Calculated properties

MS2 predicts that ScAl2P3 (space group P-6m2) (remark: doubtful: the average over energy may be far from the value at the Fermi level itself, and can even change the other way) has a DOS within ~0.4 eV of EF of 0.169 states/eV per atom. LDA gives Ta substituting for W in NbWSe2Te2 (space group P-6m2) (1 in 4) (remark: doubtful) a DOS within ~0.4 eV of EF of 0.533 states/eV per atom. rev-vdW-DF2 gives Bi substituting for Si in B20 NiSi (space group P213) (12.5% Bi) a DOS within ~0.4 eV of EF of 0.419 states/eV per atom. r2SCAN+rVV10 gives neutral Va_Se (site 3 of 4) in TaW2MoSe8 (space group Pmm2) (24-atom cell) a DOS within ~0.4 eV of EF of 0.153 states/eV per atom. PBE gives Ta substituting for Nb in C15 NbCr2 (space group Fd-3m) (25% Ta) (remark: doubtful) a DOS within ~0.4 eV of EF of 0.991 states/eV per atom. LDA predicts that Cl_O (site 3 of 4) in YBa2Cu3O7 (space group Pmmm) (7.14% Cl) (remark: doubtful) has a DOS within ~0.4 eV of EF of 0.352 states/eV per atom. RPBE predicts that a neutral Ta vacancy in TaNbTiN3 (space group P3) (36-atom cell) has a DOS within ~0.4 eV of EF of 0.313 states/eV per atom. In experiments on FeB (Pnma), the ordered moment is 1.1 μB (for Fe, 4 K, magnetisation). PBEsol predicts that FeB (space group Cmcm) has a DOS within ~0.4 eV of EF of 0.781 states/eV per atom, a spin polarisation in the vicinity of the Fermi level of -50.73 % and a highest spin magnetic moment among all atomic sites of 1.187 μB. r²SCAN gives Bi_Cu in HgBa2CuO4 (space group P4/mmm) (1 in 4) (remark: doubtful) a DOS within ~0.4 eV of EF of 0.223 states/eV per atom. optB88-vdW gives MgCu2ZrC2 (space group P4/mmm) a DOS within ~0.4 eV of EF of 0.474 states/eV per atom. SCAN gives W_Mo in MoAl5 (space group R-3c) (25% W) a DOS within ~0.4 eV of EF of 0.249 states/eV per atom. rev-vdW-DF2 predicts that Li2ScTaS4 (space group P2/m) has a DOS within ~0.4 eV of EF of 0.340 states/eV per atom.